Compound	Space group	System	expt.	Theory	Remark	net magnetic moment μ [μ_B/atom]
TiCrO4	Pmn21	+0.75% shear strain between [010] and [001]	-	hybrid DFT (HSE06)	-	0.33
CaMn$_{2}$As$_{2}$	P$\bar{3}$m1	biaxially strained by +1% in the (0001) plane	-	DFT (PBEsol)	-	0.00
Mn$_{2}$TaNbO$_{7}$	Cmc2$_{1}$	-	-	PBE+U	-	0.00
ZrVS$_{4}$	P$\bar{3}$m1	-	-	LDA (VWN)	-	0.17
Bi2Co2Ga2O9	Pbam	-	-	DFT (r2SCAN)	-	0.00
MnCo$_{2}$Pd	Pmm2	in the unit cell of MnCo$_{2}$Ni	-	DFT (PBE)	-	1.22
chromium monoantimonide	Cmcm	-	-	DFT (PBE)	-	1.31
SrCr$_{2}$As$_{2}$	I4/mmm	-	-	DFT (PBE)	-	0.00
MnRuAs	P-62m	-1.5% biaxial strain in the (0001) plane	unstrained MnRuAs (Fe2P type, P-62m): saturation moment per atom 1.3 μB	DFT (PBEsol)	-	1.27
cobalt metal	Fm$\bar{3}$m	-	saturation moment per atom 1.7 μB (fcc, bulk phase value)	DFT-LDA	-	1.57
Fe3PbSeO8	Fdd2	-	-	DFT (r2SCAN)	-	0.31
nickelous oxide	-	atomically thin sheet, under an in-plane biaxial strain of +0.75%	-	DFT (PBE)	-	0.54
neodymium copper oxide	I4/mmm	biaxially strained by +1.5% in the (001) plane	-	DFT (PBEsol)	-	0.80
spinel cobalt(II) chromite	Fd$\bar{3}$m	-	net moment 0.0114 μB/atom (the net moment of a conical spiral, on a single crystal)	DFT (PBE)	-	0.43
HfTi$_{2}$VSe$_{8}$	P2/m	-	-	DFT (PBEsol)	-	0.09
La$_{2}$ScTiO$_{6}$	P4/mmm	at 6 GPa	-	DFT (PBEsol)	-	0.00
Sr4NiMoO8	Cmmm	-	-	PBE+U	-	0.14
LaMnZn$_{2}$	P4/mmm	-3% strain along the [100] axis, no transverse cell relaxation	-	DFT (PBEsol)	-	0.79
CuGaO2	P3m1	+0.5% biaxial strain in the (0001) plane	-	DFT-LDA	-	0.00
VAu$_{4}$	I4/m	biaxially strained by +1.2% in the (110) plane	unstrained VAu4 (I4/m): saturation moment per atom 0.2013 μB (pulsed-field magnetization)	DFT-LDA	-	0.36
MgMn6Sn6	P6/mmm	spins alternating (0001) planes	-	DFT (PBEsol)	-	0.00
Fe$_{5}$Co$_{4}$Ni	P4/mmm	-	Fe5Co4Ni (alloy, Im-3m): saturation moment per atom 2.126 μB (300 K, VSM saturation at room temperature)	WC	-	2.20
HfCoNiSi$_{2}$	I$\bar{4}$m2	-	-	DFT (PBE)	-	0.15
Ni$_{20}$Zn$_{2}$GaB$_{6}$	Fm$\bar{3}$m	-	-	DFT (PBE)	-	0.00
Mo$_{4}$CoNi	R$\bar{3}$m	-	-	DFT (PBE)	doubtful	0.04
NbVS$_{4}$	P$\bar{6}$m2	-	-	PBE+D3(BJ)	-	0.16
AgCrTe$_{2}$	R3m	-	-	DFT-LDA	-	0.76
nickel	Fm$\bar{3}$m	-	saturation moment per atom 0.616 μB (fcc, ground state, T = 0)	revPBE	-	0.63
V$_{2}$AlO$_{4}$	I4$_{1}$/amd	biaxially strained by -1.5% in the (001) plane	-	DFT (PBE)	-	0.00
Fe$_{6}$PtPd	P4/mmm	+3.6% [100]/[001] shear strain	-	DFT (PBEsol)	-	2.07
chromium(III) nitride	P6$_{3}$/mmc	in the unit cell of MoN	-	DFT (PBE)	-	0.33
manganese monotelluride	-	atomically thin sheet	-	HSE03	not the ground state	2.11